First-principles data

Task: estimate the r2SCAN result for a niobium dopant on a hafnium site in Ba2LaHfO6 (C2/m) (1 in every 4 substituted) (remark: doubtful).
Answer: substitutional energy -0.8 eV

Q: What does r2SCAN give for a slab cut parallel to the (110) plane of Cs2TlVF6 (t ≈ 13 Å, outermost F atoms replaced with Cl)?
A: The largest local spin magnetic moment μ_spin is 1.632 μ_B.

Task: estimate the HISS result for a (001) slab of ZrPdIn2 (Cmcm) (10.4 Å thick film).
Answer: DOS within ~0.2 eV of EF 0.498 states/eV per atom

Task: estimate the PBEsol result for LaFeGe3 (I4mm).
Answer: lattice parameter a 4.306 Å, c-axis length 9.893 Å, volumetric mass density 7.470 g cm⁻³, average distance from each atom to its closest neighbor 2.457 Å and minimum distance between any two atoms 2.255 Å
Experimentally, it has a = 4.368 Å (single crystal, 300 K, single-crystal X-ray diffraction).

Q: What does PBEsol give for PtCu2Al (C2/m)?
A: The bulk elastic modulus is 180 GPa.

Task: estimate the r²SCAN+rVV10 result for a palladium dopant on a silver site in CoNiAgCu (Pmm2) (1 in every 8 substituted).
Answer: DOS within ~0.4 eV of EF 0.685 states/eV per atom, near-EF spin polarization -55.75 %, total spin moment ms of the cell 20.05 μ_B and largest local spin magnetic moment μ_spin 2.071 μ_B

Q: What does HSE06 give for a tin dopant on an indium site (site 2 of 2) in Y3Sc2In2N7 (Imm2) (1 in every 4 substituted)?
A: The theoretical maximum gap around the Fermi energy is 1.551 eV and the theoretical HOMO-LUMO energy gap ΔEHL is 0.000 eV.

Q: What does rVV10 give for a (110) slab of SnPo (F-43m) (12.7 Å thick film)?
A: The CBM depth below vacuum is 4.5 eV.

Task: estimate the HSE06 result for a phosphorus dopant on an arsenic site in SrFe2NAs (Cmcm) (1 in every 6 substituted).
Answer: DOS within ~0.4 eV of EF 0.253 states/eV per atom, near-EF spin polarization -6.13 %, total spin moment ms of the cell 44.06 μ_B and largest local spin magnetic moment μ_spin 3.286 μ_B

Task: estimate the r²SCAN+rVV10+SOC result for ordered Ge0.8Si0.2 (I41/amd) (remark: doubtful: it includes the strain energy of another functional's geometry).
Answer: enthalpy of formation 0.0 eV atom⁻¹

Task: estimate the HSE06 result for the (110) surface of fergusonite LaNbO4 (C2/c) (4.9 Å film).
Answer: surface energy γ 0.8 J m-2

Q: What does PBEsol give for a (100) film of TlInSe (about 11 Å thick (on the ordered crystal's own axes), with Cs for the outermost Tl)?
A: The VBM depth below vacuum is 2.2 eV.

Task: estimate the HISS result for Cu5Hg2Ga (Fmmm).
Answer: volume 14 Å³/atom

Task: estimate the HSE06 result for AgFeS2O8 (C2/m) (remark: not the ground state).
Answer: theoretical maximum gap around the Fermi energy 2.660 eV, theoretical HOMO-LUMO energy gap ΔEHL 2.660 eV and largest local spin magnetic moment μ_spin 4.224 μ_B

Q: What does PBEsol+D3 give for a (110) slab of AgCu9 (P4/m) (12.2 Å thick film) (remark: doubtful)?
A: The DOS within ~0.2 eV of EF is 0.280 states/eV per atom.

Task: estimate the LDA result for a (110) slab of In2SbBi (I-42d) (7.0 Å thick film).
Answer: CBM depth below vacuum 4.4 eV

Task: estimate the LDA result for a hafnium dopant on a calcium site in Ca2MgCu3Sn4 (C222) (1 in every 6 substituted) (remark: doubtful: it includes the strain energy of another functional's geometry).
Answer: substitutional energy 2.0 eV

Task: estimate the LDA result for a germanium dopant on a tungsten site in 2H-WSe2 (1 in every 18 substituted) (remark: doubtful: it includes the strain energy of another functional's geometry).
Answer: substitutional energy 4.1 eV

Q: What does LDA give for a neutral missing yttrium atom in Y6In2NO (Fm-3m) (40-atom simulation cell, with respect to the elemental phases) (remark: doubtful: it includes the strain energy of another functional's geometry)?
A: The energy of formation is 2.2 eV.

Task: estimate the PET-MAD-S 1.6 (machine-learned potential) result for a neutral Ir-on-W antisite in NbWIr2 (Pmmm) (32-atom cell, from the pure elements).
Answer: energy of formation -0.2 eV

Task: estimate the r2SCAN result for a (101) slab of MnFe2Ni3 (P4/mmm) (4.8 Å thick film).
Answer: WF 4.3 eV

Task: estimate the HSE12s result for Os substituting for Ru (site 1 of 3) in Ca2Ru3CoGe4 (P-4m2) (1 in 9).
Answer: DOS within ~0.4 eV of EF 0.337 states/eV per atom

Task: estimate the LDA result for a chlorine dopant on a sulfur site (next to 3 Cd and 1 Mg) in ordered Mg0.5Cd0.5S0.5Se0.5 (Pm) (1 in every 8 substituted) (remark: doubtful: it includes the strain energy of another functional's geometry).
Answer: substitutional energy 0.6 eV

Task: estimate the PET-OMat-S (machine-learned potential) result for a sheet of TaCoTe2 (P21/c) (1 layer) (remark: doubtful: it includes the strain energy of another functional's geometry).
Answer: enthalpy of formation -0.3 eV atom⁻¹

Task: estimate the HISS result for a (11-20) slab of ordered BeHg0.5Zn0.5Te2 (P3m1) (6.3 Å thick film).
Answer: theoretical band gap 2.7 eV

Task: estimate the PBEsol+DMFT result for a nickel dopant on a germanium site in rutile GeO2 (P42/mnm) (1 in every 16 substituted).
Answer: highest long-lived on-site d-electron moment in the paramagnetic (PM) phase 0.181 μ_B and max. instantaneous d moment 1.176 μ_B

Task: estimate the PBEsol result for a tellurium dopant on an antimony site (site 2 of 2) in ordered Rb1.5K0.5AgSb (Pm) (1 in every 8 substituted) (remark: doubtful).
Answer: substitutional energy -0.2 eV

Task: estimate the MACE-MPA-0 (machine-learned potential) result for CdHg2S3 (Imm2).
Answer: bulk elastic modulus 49 GPa

Q: What does r²SCAN+SOC give for a (110) slab of La4CuZn (P4/mmm) (7.9 Å thick film)?
A: The WF is 2.8 eV.

Q: What does PBEsol give for a neutral missing germanium atom (next to 4 Si) in ordered Ge1.5Si3.5C (P3m1) (48-atom simulation cell, with respect to the elemental phases)?
A: The energy of formation is 0.8 eV.

Task: estimate the r2SCAN result for CsMgZn3As3 (Pmm2).
Answer: effective mass of electrons 0.22 m_e

Task: estimate the r²SCAN+D3(BJ) result for a bromine dopant on a tellurium site (site 2 of 2) in ScTe (P63/mmc) (1 in every 16 substituted).
Answer: substitutional energy 0.8 eV